Calculated properties

* tetragonal RuCuGa2 in I4/mmm: r2SCAN meta-GGA magnetic moment 0.00 μB per atom
* orthorhombic ThMoSn2 in Pnma, (101)-oriented surface: r2SCAN+rVV10 workfunction 3.83 eV
* chalcopyrite CuInSe2 in I-42d, no spin: r2SCAN+rVV10 calculated density 5.77 g cm⁻³, E_coh 3.58 eV atom⁻¹, DOS(E_F) 0.002 per eV per atom [experimental value: CuInSe2 (I-42d): cohesive energy = 3.239 eV per atom (mass spectrometry); CuInSe2 (chalcopyrite, I-42d): density = 5.77 g/cm³]
* CaPd7 in Fm-3m: r2SCAN meta-GGA calculated density 10.32 g cm⁻³, ΔE vs. competing phases 4 meV/atom, E_coh 4.13 eV atom⁻¹, DOS(E_F) 1.44 per eV per atom
* NbB3 in C2/c, dilute Re solute: r2SCAN meta-GGA ΔH_sol(Re) 0.28 eV, ΔH_sol(Re) at saturation 1.66 eV, ΔV_rel(Re) -2.4 Å³
* tetragonal RbRh2Sb2 in I4/mmm: r2SCAN+rVV10 surface energy for the energetically favored orientation and termination 0.36 J/m2, work function of the most stable termination of the lowest-energy surface 2.45 eV
* orthorhombic SrY2O4 in Pnma, atoms: as cut: G₀W₀@r2SCAN calculated electronic energy gap E_g in the G0W0 approximation 6.07 eV [experimental value: band gap = 6.1 eV (vacuum-ultraviolet reflectance)]
* trigonal Ca2SeCl2 in P-3m1: PBEsol ΔSCF, scaled to measurement est. first 4f-to-5d transition energy of Ce(III) in absorption 3.37 eV